The (010) surface of Ir7Rh3 (C2/m) (5.7 Å film) was studied in HSE, where its calculated energy band gap equals 0.0 eV.

The (010) surface of Na3HoCl6 (P21/c) (3.6 Å film) was studied in HSE03, where its VBM depth below vacuum equals 7.4 eV.

Within HISS, tetragonal ordered CdSn0.5Ge0.5As2(1 0 0) surface (I-42m, no. 121) (film thickness 14.7 Å) is found to have a calculated energy band gap of 0.6 eV.

Within HSE, hexagonal CaNiSi2(11-20) surface (P6_3/mmc, no. 194) (film thickness 7.7 Å) is found to have an E_vac − EF of 4.0 eV.

Within r²SCAN, Sc4Cu2ZnAl (R-3m) is found to have an electronic density of states near the Fermi level (within about 0.4 eV) of 0.740 states/eV per atom.

Within MACE-MPA-0 (machine-learned potential), NbIr (Pnma) is found to have a volume of 16 A^3/atom. Experimentally, NbIr (P4/mmm) has a volume of 15.67 Å³/atom (diffraction).

Within GGA-PBEsol, orthorhombic ordered CdSe0.4Te0.6(1 0 0) surface (Imm2, no. 44) (film thickness 6.7 Å) is found to have a surface energy per unit area of 0.3 J/m².

Rh substituting for Ti in MoSi2-type Ti2Pd (I4/mmm) (1 in 18) was studied in WC, where its electronic density of states near the Fermi level (within about 0.4 eV) equals 0.890 states/eV per atom.

tetragonal Y4NbN5(1 1 0) surface (I4, no. 79) (film thickness 15.8 Å) was studied in HSE, where its calculated energy band gap equals 0.0 eV.

A cadmium atom occupying a silver lattice site in cubic CrAg3Se4 (P-43m, no. 215) (16.7% Cd-doped) was studied in HISS, where its total spin moment ms of the cell equals 3.108 Bohr magnetons and its maximum site-projected spin moment equals 2.845 Bohr magnetons.

Within GGA-PBEsol, tetragonal ordered InAs0.25P0.25Sb0.5 (I-4, no. 82) is found to have a volume of 30 A^3/atom.

A neutral missing zinc atom (next to 2 Ni and 7 Zn) in orthorhombic NiZn6 (Cmcm, no. 63) (28-atom host supercell, Ni-rich regime) was studied in rVV10 (remark: doubtful: it includes the strain energy of another functional's geometry), where its defect formation enthalpy ΔHf equals 0.8 eV.

The (010) surface of ZrSnO4 (C2/c) (10.6 Å film) was studied in DFT-LDA, where its E_vac − E_CBM equals 5.0 eV.

Within SevenNet-l3i5 (machine-learned potential), KRb2Ag3O6 (P2/m) is found to have a volume of 18 A^3/atom.

Within r²SCAN, monoclinic PdAuAg(1 0 0) surface (C2, no. 5) (film thickness 6.9 Å) is found to have an E_vac − EF of 5.0 eV.

A neutral missing zirconium atom in orthorhombic ZrTi2VN4 (F222, no. 22) (32-atom supercell, referenced to the pure elements) was studied in MACE-MPA-0 (machine-learned potential), where its defect formation enthalpy ΔHf equals 3.7 eV.

Within PET-OMAD-S (machine-learned potential), a neutral missing carbon atom (site 2 of 3) in tetragonal NbSi4C5 (I-4m2, no. 119) (50-atom supercell, referenced to the pure elements) (remark: doubtful: the cells may differ in a second way, such as a distortion that only some of them made, so their differences needn't come from the stated change) is found to have a defect formation enthalpy ΔHf of 3.5 eV.

orthorhombic CaPtP (Pmc2_1, no. 26) was studied in HSE, where its calculated HOMO-LUMO gap equals 0.184 eV.

Within optB86b-vdW, tetragonal AuSn4(1 1 0) surface (I4_1/a, no. 88) (film thickness 6.6 Å) is found to have an electronic density of states near the Fermi level (within about 0.2 eV) of 0.491 states/eV per atom.

cubic Ba2UMnO6 (Fm-3m, no. 225) was studied in LDA+U, where its maximum site-projected spin moment equals 4.463 Bohr magnetons.

Zr substituting for Ga in wolframite-type GaTaO4 (P2/c) (1 in 4) was studied in DFT-LDA (remark: doubtful: it includes the strain energy of another functional's geometry), where its substitution energy equals -2.9 eV.

Within SevenNet-l3i5 (machine-learned potential), Au substituting for Ge (6-fold site) in CaGe2O5 (Pbam) (1 in 8) (remark: doubtful) is found to have a substitution energy of 5.7 eV.

A neutral missing ruthenium atom (next to 2 Pt and 10 Ru) in hexagonal Ru5Pt (P-62m, no. 189) (36-atom supercell) was studied in r²SCAN+SOC, where its electronic density of states near the Fermi level (within about 0.4 eV) equals 0.920 states/eV per atom.

Within r²SCAN+rVV10, monoclinic Na2Li2IrO4 (C2/m, no. 12) is found to have a maximum site-projected spin moment of 0.538 Bohr magnetons.

Within mBEEF, an iron atom occupying a platinum lattice site (site 1 of 2) in a sheet of TiSnPt2Se8 (sublattice concentration 1/6) is found to have a total spin moment ms of the cell of 2 Bohr magnetons and a maximum site-projected spin moment of 2.019 Bohr magnetons.

tetragonal Sc2AgSi2 (P4/mbm, no. 127) was studied in HSE, where its electronic density of states near the Fermi level (within about 0.4 eV) equals 0.374 states/eV per atom.

Within GGA-PBEsol, monoclinic RhNi2Pt2 (C2/m, no. 12) (remark: doubtful: the average over energy may be far from the value at the Fermi level itself, and can even change the other way) is found to have an electronic density of states near the Fermi level (within about 0.4 eV) of 1.582 states/eV per atom.

Sb substituting for Pd in B2 PdCu (Pm-3m) (1 in 16) was studied in GGA-PBEsol (remark: doubtful), where its electronic density of states near the Fermi level (within about 0.4 eV) equals 0.595 states/eV per atom.

Within r²SCAN, a neutral Co vacancy in Ru2CoNi (P-6m2) (36-atom cell) (remark: doubtful) is found to have an electronic density of states near the Fermi level (within about 0.4 eV) of 1.148 states/eV per atom, a degree of spin polarisation around EF of 10.02 %, a total spin moment ms of the cell of 6.225 Bohr magnetons and a maximum site-projected spin moment of 1.742 Bohr magnetons.

A tellurium atom occupying a selenium lattice site (site 1 of 4) in monoclinic Zn3SSe2 (Cm, no. 8) (sublattice concentration 1/12) was studied in r²SCAN, where its calculated widest DOS gap near the Fermi level EF equals 1.885 eV and its calculated HOMO-LUMO gap equals 1.885 eV.

The (10-11) surface of ilmenite-type MgGeO3 (R-3) (4.1 Å film) was studied in r²SCAN, where its E_vac − E_CBM equals 2.1 eV.

Within r²SCAN, a (111) film of YbSn3 (approximately 11 Å thick) is found to have an electronic density of states near the Fermi level (within about 0.2 eV) of 0.389 states/eV per atom.